r2SCAN+rVV10 run on Ba2SbCl in R-3m, no. 166 finished: mean atomic volume = 39 Å³/atom
PBE run on Ta3C2N in P63/mmc, no. 194 finished: mean atomic volume = 11 Å³/atom
r2SCAN+rVV10 run on TlLuS2 in R3m, no. 160 finished: mean atomic volume = 25 Å³/atom
r2SCAN+U run on KCrF3 in I4/mcm finished: mean atomic volume = 15 Å³/atom; vs expt.: volume = 14.69 Å³/atom (diffraction)
r2SCAN run on Pd4CuZn3 in P4/mmm, no. 123, spin polarization neglected finished: mean atomic volume = 14 Å³/atom
r2SCAN+D4 run on C3H2N2Cl12 in C2 finished: mean atomic volume = 22 Å³/atom
HSE06 run on Rb2LiLuF6 in Fm-3m finished: mean atomic volume = 16 Å³/atom
r2SCAN run on NaCoSnO4 in P-6, no. 174 finished: mean atomic volume = 10 Å³/atom
r2SCAN run on Fe3GaH in Pm-3m finished: mean atomic volume = 10 Å³/atom
PBE run on Mg2V4H13 in P2/m finished: mean atomic volume = 6 Å³/atom
r2SCAN run on Mn2Cu5Al in P4/mmm, no. 123 finished: mean atomic volume = 13 Å³/atom
r2SCAN+U run on Sr2CoGe2O7 in P-421m, no. 113 finished: mean atomic volume = 15 Å³/atom; vs expt.: volume = 14.81 Å³/atom (diffraction)
r2SCAN run on Sm4Sc22Au7 in R-3, no. 148 finished: mean atomic volume = 23 Å³/atom
r2SCANh run on Dy3CuSiSe7 in P63 finished: mean atomic volume = 23 Å³/atom
r2SCAN+U run on FeVSb2O8 in P2, no. 3 finished: mean atomic volume = 11 Å³/atom
r2SCAN run on Na2Ag4S3 in C2/m, no. 12 finished: mean atomic volume = 20 Å³/atom
r2SCAN+rVV10 run on TlMgCl3 in Cmcm finished: mean atomic volume = 24 Å³/atom
PBE run on Ho2Au5 in C2/m, no. 12 finished: mean atomic volume = 20 Å³/atom
r2SCAN run on K2CuNiF6 in I4/mmm, no. 139 finished: mean atomic volume = 13 Å³/atom
r2SCAN run on Cs2WO4 in C2/m finished: mean atomic volume = 23 Å³/atom
PBE run on K3Cr4S8 in R-3m, no. 166 finished: mean atomic volume = 21 Å³/atom
r2SCAN+rVV10 run on TcBr3 in Fddd finished: mean atomic volume = 26 Å³/atom; vs expt.: TcBr3 (Pmmn): volume = 26.39 Å³/atom (149 K, diffraction)
PBE run on TmCuSn in P63mc, no. 186 finished: mean atomic volume = 21 Å³/atom
r2SCAN run on SrPbSiO3(SeO3) in Cm finished: mean atomic volume = 15 Å³/atom